DFT results

Formula & Space group & System & Functional & Remark & Result & observed \\
\hline
dipotassium sodium hexafluoroaluminate & Fm-3m & - & r²SCAN & without LO-TO splitting & maximum zone-center phonon frequency (no LO-TO splitting) 591 1/cm & highest zone-centre phonon 590 cm⁻¹ (infrared band) \\
InAlPAs & P3m1 & - & GW (G0W0@PBE) & - & calculated smallest direct gap 1.101 eV & - \\
Cs₃TaO₈ & I-42m & under biaxial strain of +1.5% in the (110) plane & LDA & - & strain energy per atom 0.845 meV atom⁻¹; average in-plane normal stress (+ tensile, − compressive) 0.740 GPa & - \\
InAl₂GaPAs₃ & Pm & - & GW (G0W0@PBE) & - & calculated band-gap energy 1.70 eV & - \\